AlAs in P42/mnm, -3.6% uniaxial strain along [110]
functional: r2SCAN
average volume per atom: 23.6 Å^3/atom
expt.: unstrained AlAs (F-43m): volume = 22.67 Å³/atom (diffraction)

ZrCrAu8 in P4/m, tetragonal
functional: r²SCAN+rVV10
average volume per atom: 17.3 Å^3/atom

2H-tungsten diselenide in P63/mmc, hexagonal
functional: optB88-vdW
average volume per atom: 21.3 Å^3/atom
expt.: volume = 20.26 Å³/atom (diffraction)

Ba2HfZrO6 in Fm-3m
functional: BEEF-vdW
average volume per atom: 15.0 Å^3/atom

Pd5Pb in R32, rhombohedral
functional: r2SCAN
average volume per atom: 16.2 Å^3/atom

LiCu3 in Pm-3m, cubic
functional: HSEsol
average volume per atom: 11.7 Å^3/atom

In2Al5P3As4 in R3m, rhombohedral, uniaxial strain ∥ [0001]: -3%
functional: PBEsol
average volume per atom: 22.8 Å^3/atom

cubic antiperovskite Sr3SiO in Pm-3m
functional: PBEsol
average volume per atom: 24.8 Å^3/atom
expt.: Sr3SiO (Pnma): volume = 25.54 Å³/atom (diffraction)

β-magnesium silicide, under biaxial strain of +2% in the (111) plane
functional: PBEsol
average volume per atom: 21.7 Å^3/atom
expt.: unstrained Mg2Si (Fm-3m): volume = 21.34 Å³/atom (diffraction)

InNbO4 in Pnc2, +2.4% biaxial strain in the (001) plane
functional: r2SCAN
average volume per atom: 12.4 Å^3/atom
expt.: unstrained InNbO4 (P2/c): volume = 11.96 Å³/atom (diffraction)

cubic Ba2BiTaO6 in Fm-3m
functional: HSE06
average volume per atom: 15.9 Å^3/atom

MgZnIn in P-62m
functional: revTPSS
average volume per atom: 19.2 Å^3/atom

Mg2TeS in Cm, monoclinic
functional: PET-MAD-S 1.6 (machine-learned potential)
average volume per atom: 27.7 Å^3/atom

Ti3Pt in Pm-3n, -2% biaxial strain in the (111) plane
functional: PBEsol
average volume per atom: 15.2 Å^3/atom
expt.: unstrained Ti3Pt (Pm-3n): volume = 15.91 Å³/atom (diffraction)

CaCrOSe in Pmn21
functional: HISS
average volume per atom: 19.4 Å^3/atom

CrB-type vanadium monoboride in Cmcm, orthorhombic, uniaxial strain ∥ [010]: -2.4%
functional: HISS
average volume per atom: 8.5 Å^3/atom
expt.: unstrained VB (Cmcm): volume = 9.43 Å³/atom (diffraction)